According to rev-vdW-DF2, δ-GaSe (P63mc) (+1.2% uniaxial strain along [1-100]) has a volume of 25.1 Å³/atom. Experimentally, unstrained GaSe (P63mc) has a volume of 24.41 Å³/atom (diffraction).

According to r²SCAN, AlCu3Mn2 (P4mm) has a net moment of 1.25 μB/atom.

According to EAM (force field), C14 TaCo2 (P63/mmc) (+1.2% biaxial strain in the (10-10) plane) has a volume of 13.2 Å³/atom. Measurements on unstrained TaCo2 (Fd-3m) find a volume of 12.59 Å³/atom (diffraction).

According to HSE06, InCsSe3 (Cc) (in the unit cell of CsAlSe3) has a calculated smallest direct gap of 2.692 eV.